Hg2Ni3O8 in #12, temperature: 900, bands: hse06, carriers: electrons, doping: 19
functional: AMSET without the carriers' screening of phonons (r²SCAN's bands fitted to HSE06's, with spin-orbit coupling)
μe (AMSET, 900 K): 3 cm² V⁻¹ s⁻¹
μe (AMSET, 900 K, second-best axis): 3 cm² V⁻¹ s⁻¹
ratio of POP to total scattering rate for electrons in the pristine crystal at T = 900 K: 91 %
electron POP scattering rate at 900 K (undoped crystal): 249.2 per ps
AMSET-calculated mobility at 900 K for an electron concentration of 10¹⁹ cm⁻³: 3 cm² V⁻¹ s⁻¹
n-type electrical conductivity from AMSET at a carrier density of 10¹⁹ cm⁻³ and T = 900 K: 5 S/cm

Ti3SnO8 in P-4m2
functional: r²SCAN+U
crystal density: 4.48 g/cm³
energy above the lowest-energy combination of other phases: 41 meV per atom

Sn3Ge4Si in #31
functional: r²SCAN+rVV10
incompressibility: 63 GPa

B1 AlN
functional: DFT-r2SCAN
crystal density: 4.14 g/cm³
energy above the lowest-energy combination of other phases: 169 meV per atom
cohesive energy (E_coh): 5.65 eV atom⁻¹
expt.: AlN (P63mc): cohesive energy = 5.85 eV per atom (with the zero-point energy taken out); AlN (phase not stated): density = 3.26 g/cm³ (298 K, hexagonal)